Calculated properties

## tetragonal TlInTe₂ (I4/mcm, No. 140)
r2SCAN+D4 results
cell length a: 8.612 Å
unit-cell parameter c: 7.278 Å
measured: a = 8.478, c = 7.186 Å (diffraction)

## tetragonal BiOBr
LDA results
cell length a: 3.883 Å
unit-cell parameter c: 7.886 Å
measured: a = 3.925 Å (powder)